At the MS2 level, SnSi5C6 (Cm) shows a theoretical direct band gap of 1.691 eV. According to HSE06@PBE, ReO3-type tungstia ((001) biaxial strain, ε∥ = +1.5%, ε⊥ = 0) has a theoretical direct band gap of 3.137 eV. When unstrained WO3 (P21/c) is measured, the smallest direct gap is 3.5 eV (direct optical gap, photoelectrochemical). At the r2SCAN level, InTlS2-III shows a theoretical direct band gap of 1.724 eV. Measurements on InTlS2 (monoclinic layered, C2/c) find a smallest direct gap of 2.28 eV (300 K, optical measurements). At the LDA level, BN (P63/mmc) (+1.2% biaxial strain in the (0001) plane) shows a theoretical direct band gap of 3.395 eV. Measurements on BN (hexagonal (layered), P63/mmc) find a smallest direct gap of 6.42 eV (film, 300 K, photocurrent excitation spectroscopy). At the HSE06@PBE level, beta-Ge3N4 (P63/m) (+0.5% uniaxial strain along [1-100]) shows a theoretical direct band gap of 3.609 eV. At the PBEsol0 level, K5CuSb2 (R-3m) (+2.4% biaxial strain in the (0001) plane, other dimensions held) shows a theoretical direct band gap of 2.105 eV. According to HSE06+D3(BJ), InS (Pnnm) (remark: doubtful: the result may owe much to the strain of another method's geometry) has a theoretical direct band gap of 2.566 eV. In experiments on InS (Pnnm), the smallest direct gap is 2.58 eV (orthorhombic, single crystal, 10 K, optical absorption). At the GW (G₀W₀@PBE) level, 3R-moly disulfide (R3m) (at 0.5 GPa) shows a theoretical direct band gap of 2.310 eV. According to HSE06@PBE, TaNbO5 (C2/m) (uniaxial ε_[010] = -3.6%, ε⊥ = 0) has a theoretical direct band gap of 4.368 eV. According to GW (G₀W₀@LDA), BaTiO3 (Amm2) has a theoretical direct band gap of 3.900 eV. Measurements on BaTiO3 (tetragonal, P4mm) find a smallest direct gap of 3.05 eV (single crystal, 298 K, from k^2 extrapolation, optical absorption edge). According to PBE0@PBE, Pb3Ge3WO12 (R3) (biaxial ε∥ = +2%, (0001) plane) has a theoretical direct band gap of 5.880 eV. According to PBE0@PBE, GaAlO3 (Cm) has a theoretical direct band gap of 5.907 eV. Experiment gives GaAlO3 (alloy, R-3c) a band gap of 6.45 eV (film, XPS energy-loss onset). According to PBE0@PBE, α-Ga2O3 (R-3c) (at 2 GPa) has a theoretical direct band gap of 5.433 eV. When Ga2O3 (α (corundum), R-3c) at ambient pressure is measured, the smallest direct gap is 5.3 eV. At the HSE06@PBE level, ordered In0.5Al1.5O3 (Cm) ((001) biaxial strain, ε∥ = +1%, ε⊥ = 0) shows a theoretical direct band gap of 4.883 eV. At the PBE level, Na2TaNbO6 (Cm) shows a theoretical direct band gap of 2.496 eV. According to r²SCAN0, Pb3Ti2SnO9 (Pm) (biaxial ε∥ = +0.75%, (001) plane) has a theoretical direct band gap of 4.514 eV. At the PBE+D3(BJ) level, Sb2STe2 (R3m) (biaxial ε∥ = -0.5%, (0001) plane) shows a theoretical direct band gap of 0.482 eV. At the PBEsol level, InGaAlN3 (Imm2) shows a theoretical direct band gap of 1.146 eV. At the r²SCAN+rVV10 level, In2Ga2AlP5 (R3m) (biaxial ε∥ = -3.6%, (0001) plane) shows a theoretical direct band gap of 1.265 eV. At the r2SCAN level, W4SSe6Te (Cm) shows a theoretical direct band gap of 1.408 eV. At the PBE level, InGa2AlO6 (R3) shows a theoretical direct band gap of 2.785 eV. At the PBE level, Cd2HgS2Se (P3m1) (at 0.5 GPa) shows a theoretical direct band gap of 0.170 eV. At the PBE0@PBE level, Al5GaAs6 (P31m) shows a theoretical direct band gap of 2.765 eV. According to PBEsol, In2GaP3 (Imm2) (-1.6% uniaxial strain along [010]) has a theoretical direct band gap of 0.825 eV. At the LAK level, an atomically thin sheet of GeBi2STe3 (ΔL/L0 = +4.5% along the in-plane direction orthogonal to a shortest lattice vector, other dimensions clamped) shows a theoretical direct band gap of 0.469 eV. At the PBEsol level, calcium nitride bromide (Ca2NBr) (R-3m) shows a theoretical direct band gap of 2.324 eV. At the GW (G₀W₀@LDA) level, SnSiO4 (Cmmm) (-0.5% uniaxial strain along [100]) shows a theoretical direct band gap of 3.891 eV. According to HSE06@PBE, MoSSe (P63mc) has a theoretical direct band gap of 2.124 eV. At the HSE06 level, Cd4SSe2Te (P3m1) shows a theoretical direct band gap of 0.630 eV. At the SCAN level, wurtzite carborundum shows a theoretical direct band gap of 4.476 eV. When SiC (3C, F-43m) is measured, the smallest direct gap is 6.0 eV (298 K). At the r2SCAN level, ScSi2NbO8 (I-4m2) (biaxial ε∥ = -1.2%, (110) plane) shows a theoretical direct band gap of 3.535 eV. At the HSE06+D3(BJ) level, hexagonal cadmium(II) telluride (remark: doubtful: differences from other cells or methods may come from unequal k-meshes, smearings or other settings) shows a theoretical direct band gap of 1.591 eV. As measured, CdTe (P63mc) has a band gap of 1.47 eV (film, UV-Vis absorption).